formula & space group & lab value & method & volume [Å³/atom] \\
\hline
CoNi3Ge2Si2 & Pm & - & SevenNet-0 (machine-learned potential) & 12.7 \\
Sr2InTaO6 & P4/mmm & Sr2InTaO6 (C2/m): volume = 13.61 Å³/atom (diffraction) & MACE-MPA-0 (machine-learned potential) & 14.2 \\
zinc-blende GaN & F-43m & GaN (P63mc): volume = 11.52 Å³/atom (diffraction) & WC & 11.5 \\
WGeSi & Cm & - & PBEsol & 14.2 \\